SrMgSnSe4 (Fdd2): calculated and measured properties

### Volume
| source | value | notes |
|---|---|---|
| experiment | 28.47 Å³/atom | 293 K, diffraction |
| BLYP | 31.96 Å³/atom | calculated |
| r2SCAN+D3 | 28.55 Å³/atom | calculated |
| HSE06 | 29.24 Å³/atom | calculated |
| PBE0 | 29.23 Å³/atom | calculated |
| HSE06+D3 | 27.29 Å³/atom | calculated |
| r2SCAN+D4 | 28.79 Å³/atom | calculated |
| PBE | 29.82 Å³/atom | calculated |
| PBEsol | 28.07 Å³/atom | calculated |
| r²SCAN | 29.25 Å³/atom | calculated |
| LDA | 27.01 Å³/atom | calculated |
| optB86b-vdW | 28.66 Å³/atom | calculated |
| revPBE | 31.04 Å³/atom | calculated |
| SCAN | 28.84 Å³/atom | calculated |
| PBE+D3 | 28.13 Å³/atom | calculated |